Calculated properties

Within MACE-MPA-0 (machine-learned potential), phenacite-type Ge3N4 (at 10 GPa) is found to have a volume of 12.1 Å³/atom.
Al5P4Sb (space group Imm2) was studied in GFN1-xTB (tight binding), where its bulk modulus equals 71 GPa.
Ga7PSb6 (space group I-4m2) was studied in DFT (LDA), where its volume equals 26.5 Å³/atom.
CdMgZnSSe2 (space group Cc) was studied in PET-MAD-S 1.6+D3(BJ) (machine-learned potential), where its formation energy equals -1.07 eV/atom.
Re6AlGe (space group Pm-3) was studied in r²SCAN+rVV10, where its volume equals 14.5 Å³/atom.
Within PET-OMat-S (machine-learned potential), Al7PAs5Sb (space group R3m) is found to have a volume of 24.0 Å³/atom.
SrCo2GeP (space group I4mm) was studied in DFT-PBEsol (remark: without LO-TO splitting), where its highest zone-center phonon equals 398 cm-1.
Within DFT-r2SCAN, SiCN2 (space group Pmn2_1) (remark: without LO-TO splitting) is found to have a highest zone-center phonon of 1188 cm-1.
Within DFT-r2SCAN, AlZr (space group P-3m1) is found to have a resistivity from phonons at 300 K (along c) of 177.4 μΩ cm and an electrons' mean free path at 300 K of 2.733 nm. Experiment gives AlZr (Cmcm) a resistivity of 105 μΩ cm (293 K).
CsSnFBr2 (space group P2_1/m) (at 6 GPa) was studied in HSE03+SOC, where its computed band gap equals 3.47 eV.
KLiTe (space group P4/nmm) was studied in DFT-PBEsol, where its lattice constant a equals 4.775 Å, its lattice constant c equals 7.646 Å, its density equals 3.308 g/cm³ and its mean distance to the nearest neighbour equals 3.060 Å. As measured, it has a = 4.839 Å (Guinier X-ray powder diffraction).
CuAgB2S4 (space group I-4) was studied in r²SCAN+D4, where its formation energy equals -0.42 eV/atom.
Within rVV10, TiVMoSnS8 (space group P2/m) is found to have a density of states within about 0.4 eV of the Fermi level of 0.540 states/eV per atom, a spin polarisation near the Fermi level of 37.84 %, a shear modulus (Hill average) of 24.86 GPa, a Young's modulus (Hill average) of 62.32 GPa, a highest zone-centre vibration of the computed cell of 335.8 cm⁻¹ and a largest spin moment on one atom of 1.135 μB.
Within PBEsol+U, BaCaBO3F (space group P-6) is found to have a computed smallest direct gap of 3.399 eV.
Within DFT-PBEsol, KInP2S6 (space group Imm2) is found to have a shear modulus (Hill average) of 7.67 GPa, a Young's modulus (Hill average) of 19.60 GPa, a highest zone-centre vibration of the computed cell of 634.1 cm⁻¹, an energy of mixing from InPS3 and KPS3 in the Immm structure of -0.234 meV/atom, a Poisson's ratio (Hill average) of 0.279 and a longitudinal speed of sound in a polycrystal of 2.976 km/s.
rutile SnO2 (space group P42/mnm) (at 4.5 GPa) was studied in DFT-PBEsol, where its lowest optical phonon at the zone centre (negative if imaginary) equals 83.48 cm⁻¹.
V6Sn2O (space group P-3m1) was studied in DFT-r2SCAN, where its volume equals 14.0 Å³/atom.
Y2PdAg (space group P4/mmm) was studied in rev-vdW-DF2, where its density of states within about 0.2 eV of the Fermi level equals 0.788 states/eV per atom.
Within DFT-r2SCAN, wurtzite AlN (space group P63mc) (+1% uniaxial strain along [0001]) is found to have a computed smallest direct gap of 4.879 eV. Experiment gives unstrained AlN (P63mc) a band gap of 6.02 eV (298 K, direct).
Ta3Nb3Pt2 (space group R32) was studied in SevenNet-0 (machine-learned potential), where its formation energy equals -0.40 eV/atom.
PdNiGaAl (space group P4mm) was studied in DFT-r2SCAN, where its volume equals 13.1 Å³/atom.
BaSiO3 (space group R-3m) (-4.5% uniaxial strain along [1-100]) was studied in r²SCAN+D4, where its static dielectric constant equals 22.0. In experiments on unstrained BaSiO3 (P212121), the static permittivity is 11.1 (polycrystal, 92.4% dense, Hakki-Coleman resonator).
Within M06-SX, AlBN2 (space group R3m) (at 3 GPa) is found to have a computed smallest direct gap of 5.537 eV.
BiInSb2Te6 (space group R3m) was studied in r²SCAN+D3(BJ) (remark: without LO-TO splitting), where its highest zone-center phonon equals 169 cm-1.